Computed values

Compound & Symmetry & Case & Method & Remark & Result & measured \\
\hline
TiMo$_{3}$Te$_{8}$ & Pmm2, no. 25 & neutral molybdenum antisite on the tellurium site (Mo$_{\mathrm{Te}}$) (site 4 of 4), 24-atom cell & HISS & - & mean density of states in a window of roughly ±0.4 eV centred on E$_{F}$ 0.272 states/eV per atom & - \\
SrMg$_{11}$Ni & P$\bar{1}$, no. 2 & neutral nitrogen interstitial defect (N$_{\mathrm{i}}$), 26-atom cell, from the pure elements & SevenNet-l3i5 (machine-learned potential) & - & defect formation energy -0.89 eV & - \\
A15 niobium stannide & Pm$\bar{3}$n, no. 223 & - & DFT-PBEsol & - & cell volume per atom 18.1 Å^3/atom & volume 18.64 Å³/atom (diffraction) \\
NiAs-type cobaltous sulfide & - & (10$\bar{1}$0)-oriented surface, 5.7 Å film & HISS & - & calculated band gap 0.00 eV & - \\
Y$_{2}$MnGa$_{3}$ & P6$_{3}$/mmc, no. 194 & (10$\bar{1}$0)-oriented surface, 9.5 Å film & hybrid DFT (HSE06) & - & work function φ 3.10 eV & - \\
RhCuSe$_{4}$ & P2/m, no. 10 & (100)-oriented surface, 19.2 Å film & TM & doubtful: it includes the strain energy of another functional's geometry & surface energy σ 0.53 J/m2 & - \\
rocksalt indium monoarsenide & Fm$\bar{3}$m, no. 225 & hafnium substitutional on indium (Hf$_{\mathrm{In}}$), 1 in 16 & HISS & - & mean density of states in a window of roughly ±0.4 eV centred on E$_{F}$ 0.392 states/eV per atom & - \\
C11b Zr$_{2}$Cu & - & (110)-oriented surface, 6.8 Å film & DFT-PBEsol & - & work function φ 3.93 eV & - \\
In$_{4}$AlN$_{3}$P$_{2}$ & R3m, no. 160 & (11$\bar{2}$0)-oriented surface, 3.7 Å film & hybrid DFT (HSE06) & - & ionisation energy 5.79 eV & - \\
CaTl$_{3}$ & Pm$\bar{3}$m, no. 221 & neutral thallium vacancy (V$_{\mathrm{Tl}}$), 32-atom cell, Ca-rich & PET-MAD-S 1.6 (machine-learned potential) & - & defect formation energy 0.34 eV & - \\
ScAgTe$_{2}$ & P$\bar{4}$2$_{1}$m, no. 113 & neutral silver vacancy (V$_{\mathrm{Ag}}$), 32-atom cell, from the pure elements & hybrid DFT (HSE06) & doubtful: it includes the strain energy of another functional's geometry & defect formation energy 0.86 eV & - \\
RbAuC$_{2}$ & P4/mmm, no. 123 & - & SCAN & - & calculated band gap 2.29 eV & - \\